Calculated properties

formula & space group & method & enthalpy of formation [eV/atom] & observed \\
\hline
LuS & F-43m & PET-MAD-S 1.6 (machine-learned potential) & -1.61 & LuS (Fm-3m): formation enthalpy -416.6 kJ/mol, or -2.159 eV/atom (powder, 298 K, Knudsen effusion mass spectrometry with Gibbs-Duhem integration) \\